We ran PBEsol on α-CsCl (at 0.5 GPa) and found that its cell volume per atom is 32.9 Å^3/atom. In experiments on CsCl (Pm-3m) at ambient pressure, the volume is 35.04 Å³/atom (diffraction). We ran optB88-vdW on rhombohedral PtSiCSn (space group No. 160) and found that its cell volume per atom is 15.9 Å^3/atom. When B2 RuAl (space group Pm-3m) is calculated with LAK, the cell volume per atom is 13.6 Å^3/atom. As measured, RuAl (Pm-3m) has a volume of 13.39 Å³/atom (diffraction). When NbTiSi4 (space group C2/m) is calculated with PBEsol, the cell volume per atom is 14.4 Å^3/atom. When trigonal LuCuNCl (space group No. 156) is calculated with PBE, the cell volume per atom is 17.8 Å^3/atom. We ran MACE-MPA-0 (machine-learned potential) on orthorhombic Zr3NbTi4Si8 (space group No. 25) (-1.6% biaxial strain in the (001) plane) and found that its cell volume per atom is 15.9 Å^3/atom. We ran PBE+U on orthorhombic Rb2VW5O18 (space group No. 65) and found that its cell volume per atom is 14.4 Å^3/atom. We ran r2SCAN on InAl2N3 (space group Cmc21) (-0.75% uniaxial strain along [001]) and found that its cell volume per atom is 11.9 Å^3/atom. When hexagonal ZnS (space group No. 194) is calculated with PBE, the cell volume per atom is 16.8 Å^3/atom. In experiments on ZnS (16-layer polytype, P63mc), the volume is 19.78 Å³/atom (diffraction). We ran r2SCAN on ScGaN2 (space group P4/mmm) and found that its cell volume per atom is 10.6 Å^3/atom. We ran revPBE on zinc-blende Si0.5Ge0.5 (space group No. 216) and found that its cell volume per atom is 22.5 Å^3/atom. When tetragonal LaAgV2O6 (space group No. 123) is calculated with PBE, the cell volume per atom is 11.4 Å^3/atom. We ran rigid-ion Morse (force field) on orthorhombic ordered Mg0.5Zn0.5O (space group No. 31) and found that its cell volume per atom is 12.4 Å^3/atom. When rhombohedral ordered Ba0.5Sr0.5TiO3 (space group No. 160) is calculated with rSCAN, the cell volume per atom is 12.4 Å^3/atom. When tetragonal TlGaSb2 (space group No. 115) is calculated with PBEsol, the cell volume per atom is 32.4 Å^3/atom. When monoclinic Ga3Al3As2Sb4 (space group No. 8) is calculated with PBEsol, the cell volume per atom is 26.7 Å^3/atom.